1. VIr3 (Pm-3m): PBE calculated band gap 0.00 eV
2. 3R-MoSSe (#160): optB88-vdW calculated band gap 0.66 eV [experiment: MoSSe (Janus 1H monolayer, P3m1): optical gap 1.75 eV (monolayer, 77 K, photoluminescence)]
3. Ge1 Ni3 Pt1 Si3 (#6), +1.5% uniaxial strain along [100]: PBE calculated band gap 0.00 eV
4. O8 Si3 Sn1 (#12): HSE06@PBE calculated band gap 5.37 eV
5. Cd1 O2 Zn1 (#1), Cm order with 58% unlike pairs: HSE06+D3(BJ) calculated band gap 1.54 eV
6. Mo3 Re1 S8 (#25): PBE+D3(BJ) calculated band gap 0.00 eV
7. AlN (P-6m2): HSE06@PBE calculated band gap 2.89 eV [experiment: AlN (2H, P63mc): band gap 6.2 eV (direct)]
8. B1 N1 (#187): PBE0 calculated band gap 6.44 eV [experiment: optical gap 6.04 eV (deep-UV cryogenic micro-photoluminescence of the exciton)]
9. Mo2 Nb1 Si10 W2 (#69), +1.6% biaxial strain in the (100) plane, other dimensions held: PBE calculated band gap 0.00 eV
10. Al4 In1 N6 Sc1 (#8): HSEsol calculated band gap 4.13 eV
11. Hf1 O4 Zr1 (#7), +1% biaxial strain in the (010) plane, other dimensions held: vdW-DF2 calculated band gap 3.72 eV
12. Ca2BiNbO6 (Pmm2): optB86b-vdW calculated band gap 1.50 eV
13. N1 S1 Zr2 (#123): PBE calculated band gap 0.00 eV
14. Nb1 S3 Se1 W1 (#156), +2.4% biaxial strain in the (0001) plane, other dimensions held: rev-vdW-DF2 calculated band gap 0.00 eV
15. Co1 Cu1 (#59), on the lattice of PtCu: RPBE calculated band gap 0.00 eV
16. Co1 Cu1 Pt1 (#156): SCAN calculated band gap 0.00 eV